Computed values

Within PBEsol, Co2NiGe6 (P-3m1) is found to have an atomic volume of 15 Å^3/atom.

L12 Pd3Sn (Pm-3m) was studied in r2SCAN, where its atomic volume equals 16 Å^3/atom. In the lab, it shows a volume of 15.61 Å³/atom (diffraction).

Within PBEsol, TaNbSb2 (Imm2) is found to have an atomic volume of 21 Å^3/atom.

Within SevenNet-l3i5 (machine-learned potential), MnP-type FeP is found to have an atomic volume of 11 Å^3/atom. In experiments on it, the volume is 11.80 Å³/atom (diffraction).

Within PBEsol, Ni2NBr (P-4m2) is found to have an atomic volume of 15 Å^3/atom.

Within PBEsol, SiO2 (I4/mmm) is found to have an atomic volume of 18 Å^3/atom. Measurements on SiO2 (P3221) find a volume of 12.58 Å³/atom (298 K, diffraction).

Within PBE, Sc5Al2N7 (C2/m) is found to have an atomic volume of 11 Å^3/atom.

Within PBE, Ga3PAs2 (P3m1) is found to have an atomic volume of 23 Å^3/atom.

2H-ZnS was studied in LDA, where its atomic volume equals 19 Å^3/atom. In experiments on ZnS (P63mc), the volume is 19.81 Å³/atom (diffraction).

Within r²SCAN+rVV10, Ba2TiSnO6 (Fm-3m) is found to have an atomic volume of 13 Å^3/atom.

Ca2ZrSnO6 (P4/mmm) was studied in PBE, where its atomic volume equals 14 Å^3/atom.

Within PBE, GaAlAs2 (Cm) (atomic ordering with P3m1 symmetry) is found to have an atomic volume of 24 Å^3/atom.